DFT results

Crystal & Symmetry & System & Theory & Remark & IP [eV] & measured \\
\hline
antifluorite magnesium stannide(111) & Fm$\bar{3}$m, cubic & t$_{film}$ = 7.9 Å & LDA & - & 3.77 & - \\
MgSiO3 & C2/m & (001) surface, 5.6 Å film & PBE+D3(BJ) & - & 6.55 & - \\
wurtzite zinc(II) selenide(10$\bar{1}$0) & P6$_{3}$mc, hexagonal & t$_{film}$ = 13.8 Å & rev-vdW-DF2 & - & 5.74 & ZnSe (phase not stated): ionisation energy 6.82 eV (photothreshold) \\
BaGa$_{2}$As$_{2}$(010) & P2$_{1}$/c, monoclinic & t$_{film}$ = 19.7 Å & PBEsol & - & 3.55 & - \\
ScAlO$_{3}$ (scandium aluminate) & R3c, rhombohedral & (11$\bar{2}$0) facet, t$_{film}$ = 7.7 Å & r²SCAN0 & - & 8.30 & - \\
Ga$_{3}$Te$_{2}$Se & Cm, monoclinic & ultrathin sheet, layer number N = 1 & r²SCAN+D3(BJ) & doubtful & 5.43 & - \\
ZnO (zinc(II) oxide) & F$\bar{4}$3m, cubic & (110) facet, t$_{film}$ = 11.5 Å & PBE+D4 & - & 6.01 & ZnO (P63mc): ionisation energy 8 eV (approximate) \\
LiBO2 & I-42d & (110) surface, 6.0 Å film & HSE06@PBE & - & 7.83 & - \\
W$_{2}$MoS$_{5}$Se & Cm, monoclinic & ultrathin sheet, layer number N = 1 & r²SCAN+D3(BJ) & doubtful & 5.73 & - \\
GaInO$_{3}$(0001) & R$\bar{3}$, rhombohedral & t$_{film}$ = 18.8 Å & rSCAN & - & 6.56 & - \\
Sc$_{2}$S$_{3}$ (scandium sesquisulfide) & C2/m, monoclinic & (010) facet, t$_{film}$ = 16.4 Å & r²SCAN+rVV10 & - & 5.70 & - \\
TiO$_{2}$ (titania) & Pnma, orthorhombic & (001) facet, t$_{film}$ = 18.1 Å & PBEsol+U & - & 6.19 & TiO2 (P42/mnm): ionisation energy 7.36 eV (single crystal, (001) face, photoelectron spectroscopy) \\
wurtzite gallium(III) phosphide(11$\bar{2}$0) & - & t$_{film}$ = 3.8 Å & PBEsol & - & 5.81 & GaP (F-43m): ionisation energy 5.83 eV (photothreshold) \\
SrCa2F6 & I4/mmm & (100) surface, 7.8 Å film & PBEsol & - & 6.74 & - \\
B$_{6}$As (boron subarsenide) & R$\bar{3}$m, rhombohedral & (10$\bar{1}$1) facet, t$_{film}$ = 9.7 Å & PBEsol & - & 5.46 & - \\
BiSb3S2Te4 & Cm & (010) surface, 4.2 Å film & HSE03 & - & 5.02 & - \\